Calculated properties

crystal	space group	system	functional	remark	result	observed
tetragonal LaAuInGe2	I-4m2	on the lattice of LaAuAgGe2	HSE12	-	computed band gap 0.00 eV	-
CsAg2F3	Immm	-	r2SCAN	without LO-TO splitting	highest zone-center phonon frequency 308 cm⁻¹	-
GaAl6P4As3	R3m	+1% biaxial strain in the (11-20) plane	PBEsol	-	energy relative to the unstrained cell 2.174 meV/atom; mean in-plane stress, positive in tension 1.615 GPa	-
trigonal NaLi2LaP2	P-3m1	-	evGW@r²SCAN	-	computed band gap 1.48 eV	-
orthorhombic CuGeO3	Pmma	-	rVV10	not the ground state	volume 12.3 Å³ per atom	volume 11.98 Å³/atom (diffraction)
tetragonal Na2LiTaS4	P-42m	-1% uniaxial strain along [100]	PET-OMat-S+D3(BJ) (machine-learned potential)	without LO-TO splitting	highest zone-center phonon frequency 469 cm⁻¹	-
tetragonal SnGeO4	I41md	-	LDA	-	volume 10.4 Å³ per atom	-
orthorhombic Sn3Si6C	Imm2	+2% biaxial strain in the (001) plane	r2SCAN	-	density of states within about 0.2 eV of the Fermi level 0.144 states/eV per atom; energy relative to the unstrained cell 7.439 meV/atom; mean in-plane stress, positive in tension 2.647 GPa	-
ZrTiHfN3	Imm2	on the lattice of ZrTiNbN3	HSE06	-	density of states within about 0.2 eV of the Fermi level 0.301 states/eV per atom	-
CaCuGeSi2	I4mm	-	optB88-vdW	-	computed band gap 0.00 eV	-
tetragonal PbCdSn2Sb4	I-4	+1.6% biaxial strain in the (001) plane	HSE06	-	volume 38.2 Å³ per atom	-
tetragonal Y3Ru2Ni	P4/mmm	+2% biaxial strain in the (110) plane	LDA	-	volume 18.6 Å³ per atom	-